DFT results

Mg2Pt [C2/c] by r2SCAN+SOC => cell volume per atom 17 Å³/atom
trigonal Be4Zn4S5Se3 [P3m1, no. 156] by PBEsol => cell volume per atom 18 Å³/atom
NiAs-type AlAs by PBEsol => cell volume per atom 18 Å³/atom; vs measured: AlAs (F-43m): volume 22.67 Å³/atom (diffraction)
orthorhombic AlBN2 [Pmc2_1, no. 26] by r2SCAN => cell volume per atom 8 Å³/atom